First-principles data

cadmium mercury zinc sulfide (Cd₂Hg₂ZnS₅) (R3m), (0001)-plane biaxial strain: +1.5%, cell clamped out of plane | DD-RSH-CAM | calculated smallest direct gap: 1.396 eV
ceria (CeO₂), +1% (001) biaxial strain | HSE06 | calculated smallest direct gap: 3.560 eV [experiment: unstrained CeO2 (fluorite, Fm-3m): smallest direct gap = 3.37 eV (powder, diffuse reflectance)]
sodium gallium arsenide (NaGaAs) (C2/m), external pressure of 1.5 GPa | HSE06 | calculated smallest direct gap: 1.079 eV
La3LuO6 (P3m1) | DD-RSH-CAM | calculated smallest direct gap: 6.735 eV
ordered PbS₀.₅Te₀.₅ (R3̄m) | GW (G₀W₀@r2SCAN) | calculated smallest direct gap: 0.996 eV
beryllium telluride (BeTe) (F4̄3m) | WC | calculated smallest direct gap: 3.631 eV [experiment: smallest direct gap = 4.1 eV (298 K)]
RbICl₂ (P6₃/mmc) | HSE06 | calculated smallest direct gap: 3.433 eV
Zn2SSe (P3m1), +1% biaxial strain in the (0001) plane | HSE06 | calculated smallest direct gap: 2.666 eV
barium strontium magnesium oxide (BaSr₂Mg₂O₅) (C2/m) | HSE06 | calculated smallest direct gap: 4.776 eV | directional harmonic mean hole mass ⟨1/mh*⟩⁻¹: 0.984 mₑ
copper indium scandium oxide (Cu₃In₂ScO₆) (C2/m) | LDA | calculated smallest direct gap: 1.025 eV
CaCl2-type GeO₂, external pressure of 4.5 GPa | TASK | calculated smallest direct gap: 3.671 eV [experiment: GeO2 (rutile, P42/mnm) at ambient pressure: band gap = 4.6 eV]
Zn2GeTe4 (I-42m) | HSE06 | calculated smallest direct gap: 1.801 eV
α-SrSiO3 (C2/c), -1.6% biaxial strain in the (100) plane | LDA | calculated smallest direct gap: 4.663 eV
potassium indium sulfide (KInS) (P2₁/m), +3% (001) biaxial strain | OFR2 | calculated smallest direct gap: 1.447 eV
ZnSiPSb (Cc), -0.75% (001) biaxial strain | HSE06 | calculated smallest direct gap: 1.538 eV
In₂Al₂N₃As (Cmm2), external pressure of 1.5 GPa | HSE12 | calculated smallest direct gap: 0.251 eV
indium aluminum phosphide (In₂AlP₃) (P3m1) | HSE06 | calculated smallest direct gap: 2.028 eV
In₃BP₄ (Pmm2), lattice parameters set to Ga₃BP₄ values | HSE06 | calculated smallest direct gap: 0.791 eV
Ba₄As₂HBr (R3̄m), +1.5% (0001) biaxial strain | r2SCAN | calculated smallest direct gap: 1.607 eV
Zr₂TaNbO₈F₂ (P2), +0.75% (001) biaxial strain | HSE06 | calculated smallest direct gap: 4.926 eV | E_strained − E_unstrained: 1.456 meV/atom | average of the two in-plane principal stresses (tension taken as positive): 2.330 GPa
cesium sodium titanium telluride (Cs₂Na₂TiTe₄) (C222) | MS2 | calculated smallest direct gap: 1.655 eV
Cd3ZnTe4 (Amm2), -1.5% uniaxial strain along [100] | HSE06 | calculated smallest direct gap: 1.501 eV | E_strained − E_unstrained: 1.092 meV/atom | uniaxial stress (tension positive): -0.692 GPa
barium bismuth sulfide (BaBi₂S₄) (R3̄m), lattice parameters set to SrBi₂S₄ values | HSE06 | calculated smallest direct gap: 1.568 eV
VPtGa intermetallic (F4̄3m) | TPSSh | calculated smallest direct gap: 0.942 eV